First-principles data

We ran vdW-DF-cx on fluorite-type LuH₂ (remark: without LO-TO splitting) and found that its highest phonon wavenumber at q = 0 (without LO–TO splitting) is 1242 cm^-1. As measured, LuH2 (Fm-3m) has a highest zone-centre phonon of 1200 cm⁻¹ (powder, Raman spectroscopy).
We ran PET-OMAD-S (machine-learned potential) on niobium phosphide (NbP) [I4₁md] (remark: without LO-TO splitting) and found that its highest phonon wavenumber at q = 0 (without LO–TO splitting) is 373 cm^-1. In experiments on it, the highest zone-centre phonon is 391 cm⁻¹ (single crystal, Raman at room temperature).
When Be1 Cd3 Se3 Te1 [P3m1] is calculated with PET-OMAD-S (machine-learned potential) (remark: without LO-TO splitting), the highest phonon wavenumber at q = 0 (without LO–TO splitting) is 492 cm^-1.
When NaCl-type MgSe (uniaxial strain ∥ [110]: +1.5%, transverse dimensions constant) is calculated with r2SCAN meta-GGA (remark: without LO-TO splitting), the highest phonon wavenumber at q = 0 (without LO–TO splitting) is 184 cm^-1.
When Ge6 Si1 Sn3 [R3m] is calculated with MACE-MPA-0 (machine-learned potential) (remark: without LO-TO splitting), the highest phonon wavenumber at q = 0 (without LO–TO splitting) is 328 cm^-1.
When As3 Ga5 P1 Sb1 [Cm] is calculated with PET-MAD-S 1.6 (machine-learned potential) (remark: without LO-TO splitting), the highest phonon wavenumber at q = 0 (without LO–TO splitting) is 336 cm^-1.
When Ge1 Na2 O2 [C2/c] is calculated with MACE-MPA-0 (machine-learned potential) (remark: without LO-TO splitting), the highest phonon wavenumber at q = 0 (without LO–TO splitting) is 499 cm^-1.
We ran PET-OMat-S (machine-learned potential) on Cl2 Mg1 P2 Ti2 [Cm] (remark: without LO-TO splitting) and found that its highest phonon wavenumber at q = 0 (without LO–TO splitting) is 364 cm^-1.
We ran MACE-MPA-0+D3(BJ) (machine-learned potential) on Al4 As3 Sb1 [P4̄3m] (remark: without LO-TO splitting) and found that its highest phonon wavenumber at q = 0 (without LO–TO splitting) is 338 cm^-1.
When indium aluminum nitride (InAlN₂) [Cm] is calculated with PET-OMat-S (machine-learned potential) (remark: without LO-TO splitting), the highest phonon wavenumber at q = 0 (without LO–TO splitting) is 730 cm^-1.
When lanthanum tantalum oxide (LaTaO₄) [P2/c] (+0.5% [001] uniaxial strain) is calculated with r2SCAN meta-GGA (remark: without LO-TO splitting), the highest phonon wavenumber at q = 0 (without LO–TO splitting) is 793 cm^-1. Measurements on unstrained LaTaO4 (P21/c) find a highest zone-centre phonon of 832 cm⁻¹ (polycrystal, 97.5% dense, infrared reflectivity fit).
When lanthanum lutetium oxide (LaLuO₃) [P3m1] (biaxial ε∥ = +1.6%, (0001) plane) is calculated with MACE-MPA-0 (machine-learned potential) (remark: without LO-TO splitting), the highest phonon wavenumber at q = 0 (without LO–TO splitting) is 502 cm^-1.
When barium boride (BaB₆) [Pm3̄m] is calculated with AM05 (remark: without LO-TO splitting), the highest phonon wavenumber at q = 0 (without LO–TO splitting) is 1143 cm^-1.
We ran DFT-LDA on magnesium oxide (MgO₂) [Pa3̄] (biaxial ε∥ = -0.5%, (110) plane) (remark: without LO-TO splitting) and found that its highest phonon wavenumber at q = 0 (without LO–TO splitting) is 932 cm^-1.
We ran DFT (PBE) on B2 N1 P1 [R3m] (remark: without LO-TO splitting) and found that its highest phonon wavenumber at q = 0 (without LO–TO splitting) is 971 cm^-1.
When niggliite (PtSn) (-1% [112̄0] uniaxial strain) is calculated with optB88-vdW (remark: without LO-TO splitting), the highest phonon wavenumber at q = 0 (without LO–TO splitting) is 170 cm^-1.
When strontium titanium oxide (SrTiO₃) [R3m] (biaxial ε∥ = +0.75%, (112̄0) plane) is calculated with DFT (PBE) (remark: without LO-TO splitting), the highest phonon wavenumber at q = 0 (without LO–TO splitting) is 546 cm^-1. As measured, unstrained SrTiO3 (cubic perovskite, Pm-3m) has a highest zone-centre phonon of 544 cm⁻¹ (single crystal, 300 K, infrared ellipsometry).
We ran DFT (PBE) on hafnium tantalum carbide (HfTaC₂) [P4/mmm] (remark: without LO-TO splitting) and found that its highest phonon wavenumber at q = 0 (without LO–TO splitting) is 630 cm^-1.
We ran optB88-vdW on WRuIrCo [Pmmm] (+0.75% uniaxial strain along [100]) (remark: without LO-TO splitting) and found that its highest phonon wavenumber at q = 0 (without LO–TO splitting) is 224 cm^-1.
We ran MACE-MPA-0+D3(BJ) (machine-learned potential) on Ga2 S1 Se1 [P3̄m1] (remark: without LO-TO splitting) and found that its highest phonon wavenumber at q = 0 (without LO–TO splitting) is 323 cm^-1. As measured, GaSe0.5S0.5 (alloy, layered hexagonal, P63/mmc) has a highest zone-centre phonon of 340 cm⁻¹ (Raman spectroscopy).
When an isolated sheet of tungsten telluride (WTe₂) (biaxial strain ε∥ = +0.5%) is calculated with Stillinger-Weber (force field) (remark: without LO-TO splitting), the highest phonon wavenumber at q = 0 (without LO–TO splitting) is 264 cm^-1.
When CdSnN2 [P3m1] is calculated with SevenNet-l3i5 (machine-learned potential) (remark: without LO-TO splitting), the highest phonon wavenumber at q = 0 (without LO–TO splitting) is 631 cm^-1.
When an isolated sheet of Nb1 S1 Se1 is calculated with PET-OMat-S (machine-learned potential) (remark: without LO-TO splitting), the highest phonon wavenumber at q = 0 (without LO–TO splitting) is 351 cm^-1.
When an isolated sheet of Bi1 S4 Sb1 Sn1 is calculated with PET-MAD-S 1.6 (machine-learned potential) (remark: without LO-TO splitting), the highest phonon wavenumber at q = 0 (without LO–TO splitting) is 257 cm^-1.